Simulation summary

Formula & Symmetry & Case & Method & Remark & Result & lab value \\
\hline
Li-Ga compound Li2Ga & #63 & under biaxial strain of +1% in the (010) plane & SCAN & - & N(E) within ~0.2 eV of EF 0.227 states/eV per atom & - \\
NaBiRu2O6 (sodium bismuth ruthenium oxide) & #99 & - & revTPSS & - & N(E) within ~0.2 eV of EF 0.552 states/eV per atom; spin polarization P close to the Fermi level -12.88 % & - \\
Ni & - & - & DFT-PBE & - & N(E) within ~0.2 eV of EF 1.532 states/eV per atom; mean magnitude of the group velocity on the Fermi surface 3.041 10⁵ m/s; spin polarization P close to the Fermi level -78.72 %; max. atomic spin moment ms 0.664 Bohr magnetons; C12 173.2 GPa & ordered moment 0.62 μB (for Ni, neutron scattering), C12 153 GPa (fcc, 300 K) \\
ZrCr2N3 (zirconium chromium nitride) & #164 & - & optB86b-vdW & - & N(E) within ~0.2 eV of EF 0.358 states/eV per atom; spin polarization P close to the Fermi level 11.91 %; max. atomic spin moment ms 2.392 Bohr magnetons & - \\
AgZnH2 (silver zinc hydride) & #123 & - & SCAN & - & N(E) within ~0.2 eV of EF 0.156 states/eV per atom; mean magnitude of the group velocity on the Fermi surface 11.57 10⁵ m/s & - \\
TaGaF5 & Immm & - & DFT-r2SCAN & - & N(E) within ~0.2 eV of EF 0.655 states/eV per atom & - \\
Ti2W3CN4 & #156 & biaxially strained by -1.5% in the (0001) plane, cell otherwise fixed & DFT-PBEsol & - & N(E) within ~0.2 eV of EF 0.373 states/eV per atom; strain energy 12.76 meV per atom; half-trace of the in-plane stress tensor (compression negative) -13.89 GPa & - \\
NbWMoS6 (niobium tungsten molybdenum sulfide) & #8 & under biaxial strain of +2% in the (100) plane & PBE+D3(BJ) & - & N(E) within ~0.2 eV of EF 0.330 states/eV per atom; strain energy 5.223 meV per atom; half-trace of the in-plane stress tensor (compression negative) 2.402 GPa & - \\
MnSe (manganese selenide) & #225 & - & DFT-PBEsol & not the ground state & N(E) within ~0.2 eV of EF 0.600 states/eV per atom; mean magnitude of the group velocity on the Fermi surface 5.623 10⁵ m/s; spin polarization P close to the Fermi level -22.15 %; Hill shear modulus 37.64 GPa; Hill-averaged Young's modulus 92.32 GPa; C11 134.6 GPa & - \\
Pd-Cu-Ni-Sn compound PdCuNiSn & #216 & - & vdW-DF & - & N(E) within ~0.2 eV of EF 0.592 states/eV per atom; mean magnitude of the group velocity on the Fermi surface 6.037 10⁵ m/s & - \\
Pd2V2GeSi3 & #6 & - & vdW-DF-cx & doubtful & N(E) within ~0.2 eV of EF 0.334 states/eV per atom & - \\
Hf4CN2 & #119 & - & DFT-PBE & - & N(E) within ~0.2 eV of EF 0.558 states/eV per atom & - \\
Re-Ni-Zn compound ReNi2Zn & #47 & - & optB88-vdW & - & N(E) within ~0.2 eV of EF 0.791 states/eV per atom; mean magnitude of the group velocity on the Fermi surface 2.638 10⁵ m/s; Hill shear modulus 71.73 GPa; Hill-averaged Young's modulus 193.2 GPa; Poisson's ratio νH in the Hill approximation 0.346; polycrystalline longitudinal sound velocity 4.979 km/s & - \\
Cd2SSe & P4/mmm & - & WC & doubtful & N(E) within ~0.2 eV of EF 0.122 states/eV per atom & - \\
SbSe3 & #123 & - & DFT-PBEsol & - & N(E) within ~0.2 eV of EF 0.557 states/eV per atom & - \\
Bi2AlN3 (bismuth aluminum nitride) & #164 & pressurized to 3 GPa & DFT-PBE & - & N(E) within ~0.2 eV of EF 0.162 states/eV per atom & - \\
Au & Fm-3m & - & PBEsol+SOC & - & N(E) within ~0.2 eV of EF 0.298 states/eV per atom; mean magnitude of the group velocity on the Fermi surface 12.90 10⁵ m/s & - \\
Ta-Nb-Ni-Al compound TaNbNi2Al4 & #8 & - & DFT (LDA) & - & N(E) within ~0.2 eV of EF 0.748 states/eV per atom & - \\
Au-In compound AuIn3 & #194 & - & DFT-PBE & - & N(E) within ~0.2 eV of EF 0.388 states/eV per atom & - \\
Pt3Pd2Ni2 & R3m & - & DFT-PBEsol & - & N(E) within ~0.2 eV of EF 1.688 states/eV per atom; spin polarization P close to the Fermi level -47.01 %; max. atomic spin moment ms 0.866 Bohr magnetons & - \\
TiHfCN & P4/mmm & +1% biaxial strain in the (001) plane & DFT-PBEsol & - & N(E) within ~0.2 eV of EF 0.313 states/eV per atom; mean magnitude of the group velocity on the Fermi surface 6.399 10⁵ m/s & - \\
PtSeTe & #156 & - & PBE+D3(BJ) & - & N(E) within ~0.2 eV of EF 0.328 states/eV per atom; mean magnitude of the group velocity on the Fermi surface 5.357 10⁵ m/s; Hill shear modulus 41.76 GPa; Hill-averaged Young's modulus 105.7 GPa; C11 174.5 GPa; C12 59.94 GPa & - \\
TaTiS4 (tantalum titanium sulfide) & - & 2D form & DFT-PBEsol & - & N(E) within ~0.2 eV of EF 0.658 states/eV per atom; spin polarization P close to the Fermi level 15.94 %; max. atomic spin moment ms 0.215 Bohr magnetons & - \\
ZnGeTe2 & P4/mmm & - & DFT-r2SCAN & - & N(E) within ~0.2 eV of EF 0.207 states/eV per atom; mean magnitude of the group velocity on the Fermi surface 6.280 10⁵ m/s & - \\